DFT results

compound & symmetry & system & method & remark & volume [Å³/atom] & experiment \\
\hline
C6H8N10O10 & P-1 & -1.6% (010) biaxial strain & rVV10 & - & 9.8 & unstrained C6H8N10O10 (P-1): volume = 10.11 Å³/atom (173 K, diffraction) \\
C26H20N2O4S4 & C2/c & - & r2SCAN+D3(BJ) & - & 10.7 & volume = 11.32 Å³/atom (293 K, diffraction) \\
CaOF & C2/m & +1.2% (001) biaxial strain & HSE06 hybrid DFT & - & 13.4 & - \\
CaFeCl5 & C2/c & - & MACE-MPA-0 (machine-learned potential) & not the ground state & 26.7 & - \\
W8Al & Immm & - & GGA-PBEsol & doubtful: it relaxed to a cell whose proportions differ from the given one's by over 8% & 15.6 & - \\
HfGe2 & Cmcm & - & r2SCAN meta-GGA & - & 17.7 & volume = 18.03 Å³/atom (diffraction) \\
HgTaNi2 & P4/mmm & - & SevenNet-l3i5 (machine-learned potential) & - & 15.3 & - \\
Sr5Ag & P4/mmm & -1% (100) biaxial strain & GGA-PBEsol & - & 42.6 & - \\
Cr3Si-type Mo3Si & - & +1.5% (001) biaxial strain & GGA-PBEsol & - & 14.7 & unstrained Mo3Si (Pm-3n): volume = 14.64 Å³/atom (diffraction) \\
CsRbIrCl4Br2 & I-4m2 & +3.6% (001) biaxial strain & GAM & - & 32.4 & - \\
LaNiAs2 & P4/nmm & -1% (001) biaxial strain & GGA-PBEsol & - & 19.6 & - \\
LaGaAsBi & C2221 & at 1.5 GPa & GGA-PBEsol & - & 25.2 & - \\
ordered HfMo0.5W0.5O5 & Pm & -0.5% (001) biaxial strain & r2SCAN meta-GGA & - & 12.8 & - \\
Ti3Mo4 & I4/mmm & - & GGA-PBEsol & - & 15.5 & - \\
ordered Mg0.5Zn0.5O & Pmmn & - & MACE-MPA-0 (machine-learned potential) & - & 9.9 & - \\
Ta4Nb7 & P-1 & -1% (001) biaxial strain & PET-MAD-S 1.6 (machine-learned potential) & - & 18.1 & - \\
Li2BiSbS2Cl4 & Amm2 & - & r2SCAN+D3(BJ) & doubtful: two programs disagree under rev-vdW-DF2 & 21.4 & - \\
Ta6W5Mo & Immm & - & MACE-MPA-0 (machine-learned potential) & - & 17.1 & - \\
Y2Pd4In3 & P-3m1 & - & SevenNet-l3i5 (machine-learned potential) & - & 20.2 & - \\
Mg2PbHg4Te7 & R3m & - & r2SCAN meta-GGA & - & 36.6 & - \\
TaSe2 & R-3m & +0.8% (0001) biaxial strain & rev-vdW-DF2 & - & 22.6 & unstrained TaSe2 (P63/mmc): volume = 21.75 Å³/atom (diffraction) \\
ordered Mg0.25Cd0.75Te & Pc & - & PET-OMat-S (machine-learned potential) & - & 35.9 & - \\
LaSb2O4Cl & P4/mmm & - & r2SCAN meta-GGA & - & 16.6 & - \\
Bi2RuTiO6 & C2/m & - & GGA-PBEsol & - & 12.3 & - \\
ZrMnPt2 & I-4m2 & spins parallel & AM05 & - & 15.7 & - \\
ScO2 & I41/amd & - & vdW-DF2 & - & 14.7 & - \\
ordered ZnTe0.75S0.25 & Amm2 & - & r2SCAN meta-GGA & - & 27.5 & - \\
Pt4Ag3Sn & I4/mmm & -1.2% biaxial strain in the (110) plane & GGA-PBEsol & - & 15.9 & - \\
ZrPt6Ag & Amm2 & - & SevenNet-l3i5 (machine-learned potential) & - & 16.4 & - \\
ZnSb2 & P-3m1 & - & GGA-PBEsol & - & 23.9 & - \\
C6H14N2Te10 & P-1 & - & HSE06+D3(BJ) & - & 16.6 & - \\
Ga2Al4N3P3 & Cm & +1% (100) biaxial strain & GGA-PBEsol & - & 15.2 & - \\